DFT results

At the DFT-PBE level, CaZrPt6 in P4/mmm shows a lattice parameter a of 4.073 Å and a cell length c of 8.135 Å.

According to EAM (force field), TaAg3 in Pm-3m has a volume per atom of 17.1 Å3/atom.

According to DFT-PBEsol, V_Al⁰ in CoNi3Al4 in Im-3m (periodic cell with 32 atoms) has a density of electronic states g(E) within roughly 0.4 eV on either side of the Fermi level of 0.525 states/eV per atom, an electron spin polarization in an energy window around EF of -5.14 % and a largest single-site spin moment (m_max) of 0.621 μ_B.

According to DFT-PBE, TiWTaC3 in P3m1 has a density of electronic states g(E) within roughly 0.2 eV on either side of the Fermi level of 0.339 states/eV per atom.

According to DFT-r2SCAN, a Na2PtH6(110) slab in Fm-3m (thickness t = 7.7 Å) has an IP of 6.49 eV.

According to PBE+D3(BJ), a two-dimensional (2D) nanosheet of Ga3P3H2 in R3m (1L) has a cleaving energy of 0.34 J m⁻².

According to DFT-HSE06, Cu2Bi2Al2S3Cl8 in P63/m has a computed Eg of 2.21 eV.

According to DFT-PBE, Pb substituting for Cu in CuHf2Sb3 in P-4m2 (1 in 4) has a density of electronic states g(E) within roughly 0.4 eV on either side of the Fermi level of 0.489 states/eV per atom.

According to DFT-r2SCAN, a CaBeTiPb2(100) slab in P4/nmm (thickness t = 6.7 Å) has a work function of 3.81 eV.

According to HSE06@PBE, an In2PAs(11-20) slab in P3m1 (thickness t = 4.2 Å) has an electron affinity of 3.33 eV.

According to PET-OMAD-S (machine-learned potential), a NbSiC2(11-20) slab in R3m (thickness t = 6.4 Å) has a surface energy of 1.97 J m⁻².

At the PBE+D3(BJ) level, a two-dimensional (2D) nanosheet of CdI2-type stannic selenide (layer count 5) shows an IP of 5.82 eV.

At the DFT-PBEsol level, Sb_Te (site 1 of 3) in PtSeTe in Cm (sublattice concentration 1/9) shows a substitution energy E_sub of -0.02 eV.

At the PET-OMat-S (machine-learned potential) level, the (010) surface of BiSb in P21/m (11.2 Å film) shows a surface energy of 0.53 J m⁻².

According to DFT-PBE, SnGeSi2O8 in C2 has a volume per atom of 16.3 Å3/atom.

According to vdW-DF-cx, N_O in anatase-type tin(IV) oxide (sublattice concentration 1/20) has a computed largest energy gap near the Fermi level of 1.161 eV and a computed highest occupied to lowest unoccupied eigenvalue gap of 1.161 eV. When SnO2 (P42/mnm) is measured, the band gap is 3.5 eV (n-type electrode).

According to DFT-PBE, a Nb2Se3(010) slab in P2_1/m (thickness t = 3.4 Å) has a surface energy of 0.60 J m⁻².

At the DFT-PBEsol level, rock-salt AgCl in Fm-3m shows a computed lowest direct band-gap energy E_dir of 2.847 eV. In the lab, it shows a smallest direct gap of 5.1 eV (roughly, at an unstated temperature, from the absorption edge).

At the DFT-PBEsol level, the (100) surface of YRh2Ge2 in I4/mmm (4.1 Å film) shows a work function of 4.43 eV.

According to DFT-PBEsol, the (010) surface of TaWO4 in Cmmm (14.1 Å film) has a computed Eg of 0.00 eV.

At the PBEsol+U level, V_O⁰ in titanium orthosilicate in F-43m (periodic cell with 24 atoms) shows a computed largest energy gap near the Fermi level of 2.882 eV and a computed highest occupied to lowest unoccupied eigenvalue gap of 2.882 eV.

At the DFT-r2SCAN level, InGa3Al2As2Sb4 in C2 shows a ΔEf of 0.06 eV atom⁻¹.

At the DFT-PBEsol level, Cu_Zn (next to 4 S) in MgZn3S3Se in R3m (sublattice concentration 1/12) (remark: doubtful: the moment doesn't fit the electron count, so bands are partly filled on this k-mesh) shows a net spin magnetic moment per cell of 0.556 μ_B and a largest single-site spin moment (m_max) of 0.190 μ_B.

At the DFT-PBE level, BeMgO2 in P3m1 shows a ΔEf of -2.53 eV atom⁻¹.

According to DFT-HSE06, cadmium(II) telluride has a computed largest energy gap near the Fermi level of 1.616 eV and a computed highest occupied to lowest unoccupied eigenvalue gap of 1.616 eV. Experiment gives it a band gap of 1.47 eV (300 K).

At the SevenNet-0 (machine-learned potential) level, InAlSb2 in P-4m2 shows a volume per atom of 33.3 Å3/atom.

At the EAM (force field) level, TiW2 in C2/m shows a volume per atom of 16.5 Å3/atom.

According to MACE-MPA-0+D3(BJ) (machine-learned potential), the (010) surface of TiSnO4 in Cmmm (10.1 Å film) has a surface energy of 1.20 J m⁻².

At the DFT-PBEsol level, the (001) surface of InI in Cmcm (7.0 Å film) shows an IP of 5.25 eV.

At the RPBE level, O_i⁰ in Ba2PbTiO6 in Cm (pure-element reservoirs, 30-atom supercell) (remark: doubtful: it includes the strain energy of another functional's geometry) shows a formation enthalpy of 1.48 eV.

According to DFT-PBE, lithium bismuthate in R-3c has a volume per atom of 12.4 Å3/atom.

At the DFT-PBEsol level, NbWSi4 in C2/m shows a ΔEf of -0.52 eV atom⁻¹.